Computed values

Task: estimate the DFT-PBE result for Ag2Mg3S4 in I222.
Answer: E_f -0.9 eV/atom

Q: What does DFT-HSE06 give for RbSnF3 in Pmn21?
A: The calculated minimum direct band gap is 4.65 eV.

Q: What does DFT-r2SCAN give for NaO3Ru in R-3?
A: The crystal density is 4.66 g/cm3, the decomposition energy (negative if stable) is -23 meV/atom and the cohesion energy is 4.59 eV/atom.

Task: estimate the DFT-HSE06 result for NaMnF5 in Immm.
Answer: total magnetic moment per atom 0.0 μB per atom

Task: estimate the DFT-r2SCAN result for ScMoC2 in P63/mmc.
Answer: total magnetic moment per atom 0.0 μB per atom

Task: estimate the LDA against the same structure result for SrTa2O6 (strontium metatantalate) in P4/mmm (compare: structure).
Answer: LDA energy above the lower-energy polymorph in the trial report 21 meV/atom

Task: estimate the HSEsol result for La2NH3 in P42/mcm.
Answer: E_f -1.0 eV/atom

Q: What does DFT-PBE give for MnO6ReSr2 in I4/mmm?
A: The highest magnetic moment on any atom is 2.98 Bohr magnetons, the magnetization is 0.21 T, the absolute DOS spin polarization at EF is 69 % and the energy by which FM order is favored over the best competing order is 54 meV per magnetic atom.
In experiments on MnO6ReSr2 (double perovskite, P21/c), the saturation moment per atom is 0.28 μB (4.2 K, at 5 T).

Q: What does DFT-r2SCAN give for BaH6PtSr in Pcca?
A: The crystal density is 5.94 g/cm3, the decomposition energy (negative if stable) is 6 meV/atom and the cohesion energy is 3.28 eV/atom.

Q: What does r2SCAN+rVV10 give for B3ClO4 in C2?
A: The bulk modulus K is 28 GPa.

Task: estimate the HSEsol result for As4K7Ta in Pmn2_1.
Answer: total magnetic moment per atom 0.0 μB per atom

Q: What does r2SCAN+rVV10 give for C6I2Se2Sr3 in P-3m1?
A: The total magnetic moment per atom is 0.0 μB per atom.

Task: estimate the r2SCAN+D4 result for Cl3GaS3Se3 in P-1.
Answer: crystal density 3.00 g/cm3

Q: What does r2SCAN+rVV10 give for FeO5Sr4 in Pmmm?
A: The average volume per atom is 16 Å³ per atom.

Task: estimate the DFT-r2SCAN result for Rb2Cu3V2S8 in C2.
Answer: total magnetic moment per atom 0.0 μB per atom

Task: estimate the r2SCAN, on the structure from HSE06 result for pyrargyrite silver thioantimonite.
Answer: ion-clamped dielectric constant from the r2SCAN meta-GGA 7.28

Q: What does r2SCAN+U give for GdK2O6U in Fm-3m?
A: The E_f is -2.9 eV/atom.

Task: estimate the r2SCAN+rVV10 result for I4O12Zr in P4/n.
Answer: average volume per atom 15 Å³ per atom
Experiment gives I4O12Zr (P4/n) a volume of 15.47 Å³/atom (diffraction).

Q: What does DFT-r2SCAN give for Co2LiN2Na in P-4m2?
A: The crystal density is 3.78 g/cm3, the decomposition energy (negative if stable) is 113 meV/atom, the cohesion energy is 3.69 eV/atom and the density of states at the Fermi level is 0.73 per eV per atom.

Q: What does DFT-r2SCAN give for Cs2KOF in P-1?
A: The total magnetic moment per atom is 0.0 μB per atom.

Q: What does DFT-r2SCAN give for Ca2EuP2 in P-3m1?
A: The highest magnetic moment on any atom is 6.87 Bohr magnetons, the magnetization is 0.59 T and the energy by which FM order is favored over the best competing order is 0.0 meV per magnetic atom.

Task: estimate the DFT-r2SCAN result for Ba2Cu2S5Th in C2/m.
Answer: crystal density 5.49 g/cm3, decomposition energy (negative if stable) -49 meV/atom and cohesion energy 5.07 eV/atom

Q: What does DFT-HSE06 give for Na2HfO3 (sodium hafnate) in C2/m?
A: The E_f is -2.7 eV/atom.

Q: What does DFT-r2SCAN give for Na2O3Rh in C2/m (remark: the magnetic order is undecided)?
A: The total magnetic moment per atom is 0.2 μB per atom.

Q: What does DFT-r2SCAN give for Au2MgS2 in I-42d?
A: The crystal density is 6.98 g/cm3 and the cohesion energy is 3.53 eV/atom.

Task: estimate the DFT-PBE result for CuLa2NiZn4 in Amm2.
Answer: shear modulus μ 27 GPa and tensile modulus 73 GPa

Q: What does r2SCAN+rVV10 give for BF2O3RbZn2 in R32?
A: The total magnetic moment per atom is 0.0 μB per atom.

Q: What does DFT-r2SCAN give for Li2RaSi2 in I4/mmm?
A: The total magnetic moment per atom is 0.0 μB per atom.

Task: estimate the DFT-r2SCAN result for Bi2O12Si3Sr3 in Ia-3d.
Answer: average volume per atom 14 Å³ per atom

Task: estimate the DFT-r2SCAN result for AgSO4 in Ibam.
Answer: E_f -1.0 eV/atom

Task: estimate the DFT-r2SCAN result for CoNb2S6Zr in P6_322.
Answer: calculated Eg 0.0 eV

Q: What does r2SCAN+rVV10 give for Mg2O6TeTi in P-3?
A: The E_f is -2.6 eV/atom.